Computed values

compound, symmetry, system, theory, remark, B0 [GPa], observed
trigonal ordered HgS0.75Se0.25, "P3m1, #156", -, PET-MAD-S 1.6 (machine-learned potential), -, 52, -
Sr3Ga3Si2TaO14, P321, -, SevenNet-l3i5+D3(BJ) (machine-learned potential), -, 100, -
tetragonal GaO6Pb2Sb, "P4/mmm, #123", -, LDA, -, 173, -
YAH (yttrium monoaluminate), -, -, PBE, -, 171, "YAlO3 (GdFeO3-type perovskite, Pnma): bulk modulus 192 GPa (isothermal, from high-pressure compression)"
Cd5SSe4, R3m, -, Stillinger-Weber (force field), -, 55, -
tetragonal Cd4O4SbY, "P4/mmm, #123", -, PBE, -, 75, -
hexagonal Pb3SeTe2, "P-6m2, #187", -, MACE-MPA-0 (machine-learned potential), -, 38, -
monoclinic GaSeTeTl, "C2, #5", -, MACE-MPA-0 (machine-learned potential), -, 14, -
hexagonal close-packed nickel, -, -, EAM (force field), -, 158, "Ni (fcc, Fm-3m): bulk modulus 176 GPa (polycrystal)"
trigonal ordered Ga0.5Al0.5P, "P3m1, #156", -, MACE-MPA-0+D3(BJ) (machine-learned potential), -, 93, -
AlB2-type tungsten diboride, -, -, PET-OMat-S (machine-learned potential), -, 266, "WB2 (P63/mmc): bulk modulus 349 GPa (powder, ultrasonic)"
tetragonal LuPd2, "I4/mmm, #139", -, PET-OMat-S (machine-learned potential), -, 110, -
AuBe, P213, -, LDA, -, 185, -
fcc elemental iron, "Fm-3m, #225", -, PBE, not the ground state, 214, "bulk modulus 127 GPa (fcc, zero-pressure value from linear pressure fit, synchrotron X-ray diffraction)"
orthorhombic titanium orthosilicate, "Cmmm, #65", -, LDA+U, -, 269, -
α-tantalum metal, -, -, RPBE, -, 188, bulk modulus 200 GPa (bcc)
trigonal Br3CuNa2, "P-3m1, #164", -, PBE+D3(BJ), doubtful: the cell is unstable against strain in DFT, 33, -
CdZnO2, P3m1, -, MACE-MPA-0 (machine-learned potential), -, 106, -
HgTe, F-43m, -, Stillinger-Weber (force field), -, 42, bulk modulus 43 GPa (zincblende)
tetragonal Mg3STe2, "I-4m2, #119", -, PBE, -, 40, -
diamond-cubic Ge, Fd-3m, -, PBE, -, 60, "bulk modulus 75 GPa (diamond, 300 K)"
monoclinic NiPdSi2, "P2_1/m, #11", -, SevenNet-l3i5 (machine-learned potential), -, 156, -
monoclinic Ag3Pd3Sn2, "Pm, #6", -, MACE-MPA-0 (machine-learned potential), doubtful: it relaxed to a cell whose proportions differ from the given one's by over 8%, 96, -
2H-carborundum, "P6_3mc, #186", hexagonal wurtzite as starting point, PBE, -, 215, "SiC (phase not stated): bulk modulus 230.2 GPa (Birch-Murnaghan fit to 68.4 GPa with K0' = 4, diamond anvil cell compression)"